Simulation summary

Task: estimate the SevenNet-l3i5 (machine-learned potential) result for BiCsSTe (R3m) (remark: without LO-TO splitting).
Answer: highest zone-center phonon 189 cm-1

Q: What does GGA-PBEsol give for Br₃ClHgRb₂ (Cm) (in the unit cell of K₂HgBr₃Cl) (remark: without LO-TO splitting)?
A: The highest zone-center phonon is 248 cm-1.

Task: estimate the GFN1-xTB (tight binding) result for AsB₅N₄ (Imm2) (remark: without LO-TO splitting).
Answer: highest zone-center phonon 1067 cm-1

Task: estimate the HSE result for MoO₆W (R3m) (external pressure of 4 GPa) (remark: without LO-TO splitting).
Answer: highest zone-center phonon 1117 cm-1

Q: What does MACE-MPA-0 (machine-learned potential) give for AlBa₂BiO₆ (Fm3̄m) (remark: without LO-TO splitting)?
A: The highest zone-center phonon is 589 cm-1.

Q: What does HSE06+D3(BJ) give for Bi₄SSe₂ (R3̄m) (remark: without LO-TO splitting)?
A: The highest zone-center phonon is 225 cm-1.

Q: What does GGA-PBEsol give for Al₄AsNP₂ (Cm) (remark: without LO-TO splitting)?
A: The highest zone-center phonon is 630 cm-1.

Q: What does GGA-PBEsol give for SrPt3Si2 (P6/mmm) (on the lattice of SrPt3Ga2) (remark: without LO-TO splitting)?
A: The highest zone-center phonon is 298 cm-1.

Task: estimate the GGA-PBEsol result for La₂MnO₂ (I4/mmm) (remark: not the ground state; without LO-TO splitting).
Answer: highest zone-center phonon 401 cm-1

In experiments on unstrained NiO3Ti (R-3), the highest zone-centre phonon is 705 cm⁻¹ (powder, Raman spectroscopy).
Task: estimate the rigid-ion Morse (force field) result for ilmenite-type NiO₃Ti (-1% strain applied along the [0001] axis) (remark: not the ground state; without LO-TO splitting).
Answer: highest zone-center phonon 810 cm-1

Q: What does GGA-PBEsol give for Al₂As₃In₂P (C2/m) ((001) biaxial strain, ε = +3.6%) (remark: without LO-TO splitting)?
A: The highest zone-center phonon is 252 cm-1.

As measured, unstrained AgInTe2 (I-42d) has a highest zone-centre phonon of 168 cm⁻¹ (far-infrared reflectivity).
Q: What does r²SCAN give for chalcopyrite AgInTe₂ ((100) biaxial strain, ε = -2.4%) (remark: without LO-TO splitting)?
A: The highest zone-center phonon is 170 cm-1.